DFT results

## Sb4S3Se3 (space group P2/m), sheet, 3 layers
HSE06@PBE results
calculated minimum direct band gap: 0.513 eV
expt.: Sb4S3Se3 (alloy, Pnma): band gap = 1.33 eV (nanostructure, optical absorption)

## (11-20)-oriented rhombohedral Mg₂PBr surface (space group R3m), 16.9 Å thick film
SCAN results
calculated minimum direct band gap: 1.228 eV

## (100)-oriented beta-gallium sesquioxide surface (space group C2/m), 17.9 Å thick film
HSE06@PBE results
calculated minimum direct band gap: 3.965 eV
expt.: bulk Ga2O3 (β, C2/m): smallest direct gap = 4.9 eV (ARPES)

## cristobalite-type BAsO4 (space group I-4), (100) surface, 9.0 Å film
PBE results
calculated minimum direct band gap: 3.192 eV

## cadmium(II) telluride, (110)-oriented slab, about 9 Å thick, with sulfur in place of the outermost tellurium
HSE06@PBE results
calculated minimum direct band gap: 1.561 eV

## vacancy-ordered double perovskite rubidium hexabromostannate(IV), (111)-oriented surface, 6.1 Å thick film
PBE0@PBE results
calculated minimum direct band gap: 3.614 eV

## rhombohedral CdZnS₂ (space group R3m)
HSE06 results
calculated minimum direct band gap: 2.486 eV

## (001)-oriented rock salt potassium iodide surface, 7.0 Å thick film
HSE06@PBE results
calculated minimum direct band gap: 4.983 eV
expt.: bulk KI (rocksalt, Fm-3m): band gap = 6.2 eV